At the r²SCAN level, VNbWRu3 (space group P4mm) (-1.6% biaxial strain in the (001) plane) shows a volume per atom of 14.5 Å³/atom.
According to r²SCAN, ordered Cs₀.₇₅Na₀.₂₅Se (space group Immm, No. 71) has a volume per atom of 40.1 Å³/atom.
According to GGA-PBEsol, Mn2CoInN (space group P4/mmm) (-1% biaxial strain in the (001) plane) has a volume per atom of 11.1 Å³/atom.
According to MACE-MPA-0 (machine-learned potential), GaAl₃P₃Sb (space group R3m, No. 160) has a volume per atom of 22.7 Å³/atom.
According to GGA-PBEsol, Rh₃PtCu (space group R3m, No. 160) (under 2.5 GPa) has a volume per atom of 13.4 Å³/atom.
According to GGA-PBEsol, NaBiSTe (space group R3m, No. 160) has a volume per atom of 27.6 Å³/atom.
According to r²SCAN, BaSrCu₂O₈ (space group P1, No. 1) has a volume per atom of 13.8 Å³/atom.
Measurements on InS (Pnnm) at ambient pressure find a volume of 23.29 Å³/atom (diffraction). According to HSE, indium monosulfide (InS) (space group I4/mmm, No. 139) (under 1 GPa) has a volume per atom of 21.9 Å³/atom.
At the HSE level, SrScAg₂Ga₂ (space group P3̄m1, No. 164) (+0.75% axial strain in the [0001] direction) shows a volume per atom of 22.6 Å³/atom.
At the r²SCAN level, MnPd₃PtNi₃ (space group P4̄m2, No. 115) (remark: doubtful) shows a volume per atom of 13.4 Å³/atom.
At the GGA-PBEsol level, Sr₂UMnO₆ (space group Fm3̄m, No. 225) shows a volume per atom of 13.7 Å³/atom.
According to r²SCAN, NiPd₂ (space group C2/m, No. 12) (under 16 GPa) has a volume per atom of 12.7 Å³/atom.
At the TM level, Cu5Hg2Al (space group I4/mmm) (remark: doubtful: the cell isn't fully relaxed) shows a volume per atom of 13.9 Å³/atom.
Experimentally, C8H8N18O8 (P-1) has a volume of 10.31 Å³/atom (85 K, diffraction). According to rVV10, C₈H₈N₁₈O₈ (space group P1̄, No. 2) has a volume per atom of 10.1 Å³/atom.
According to PET-OMat-S (machine-learned potential), V₄Mo₃Ru₂ (space group P3̄m1, No. 164) (under 8 GPa) has a volume per atom of 13.8 Å³/atom.
According to LDA, CsKPdSi₂ (space group P6̄m2, No. 187) has a volume per atom of 37.6 Å³/atom.